Computed values

Crystal  Space group  System  experiment  Theory  Remark  Result
BaNiGe2  Cmcm, orthorhombic  on the lattice of CaNiGe2  -  GGA-PBEsol  -  Debye characteristic temperature from elastic data 339.4 K
C4H4N6Te5  P21/c, monoclinic  -  -  HSE06+D3  -  volume per atom 20 Å3/atom
Sc2W2BC2  P1  -  -  r2SCAN+SOC  doubtful: it includes the strain energy of another functional's geometry  formation enthalpy -0.4 eV/atom
ordered Hg0.5Cd0.5Se0.5Te0.5  R3m, rhombohedral  -  -  DFT-LDA  -  formation enthalpy -0.3 eV/atom
ordered MnCo2Si0.5Ge0.5  P4/mmm, tetragonal  -  -  HSE  -  calculated bandgap energy 0.0 eV
CsSbH  C2/m, monoclinic  -  -  PET-MAD-S 1.6 (machine-learned potential)  -  minimum optical phonon frequency ω_min at the Γ point (imaginary modes negative) 37.02 cm^-1
ZnMnSi  P4/nmm  -  -  r²SCAN  not the ground state  single-crystal elastic constant C13 73.31 GPa; single-crystal elastic constant C33 270.3 GPa; single-crystal elastic constant C44 41.58 GPa; largest local magnetic moment (spin contribution) 2.373 μB; polycrystalline Poisson's ratio ν (Hill average) 0.280; longitudinal sound speed in the polycrystalline material 5.781 km s⁻¹
In5AgCu  I4mm  -  -  HSE  -  calculated bandgap energy 0.0 eV
Zn6S4SeTe  P3m1, trigonal  -  -  GGA-PBEsol  doubtful: the gap is so narrow that the bands may be inverted  hole effective mass (harmonic mean over directions) 0.275 m_e
CdMn3Se2Te2  R3m, rhombohedral  at 0.5 GPa  -  r²SCAN  not the ground state  largest local magnetic moment (spin contribution) 4.455 μB
V5Al2C3  R-3m, rhombohedral  -  -  GGA-PBEsol  -  near-Fermi-level density of states (DOS, window half-width ≈ 0.2 eV) 0.506 states/eV per atom
Mg2OsGa3  R-3m  -  -  HSE  -  calculated bandgap energy 0.0 eV
C22H24S4  P-1, triclinic  -  -  DFT-LDA  doubtful: it includes the strain energy of another functional's geometry  formation enthalpy -0.1 eV/atom
AlLuO3  R-3c, rhombohedral  -  AlLuO3 (perovskite, Pnma): density 8.3 g/cm³ (single crystal, Ce-activated)  r²SCAN  -  crystal density 6.501 g/cc; mean nearest-neighbor separation 1.818 angstrom; a-axis length 5.363 angstrom; lattice parameter c 15.38 angstrom; avg. NN distance at the Al site (3 neighbors) 1.715 angstrom
lead carbonate  Pmmn, orthorhombic  at 8 GPa  PbCO3 (Pnma) at ambient pressure: volume 13.50 Å³/atom (diffraction)  DFT-LDA  -  volume per atom 11 Å3/atom
VMo2S4Te2  P3m1, trigonal  -  -  r2SCAN+D3(BJ)  -  volume per atom 21 Å3/atom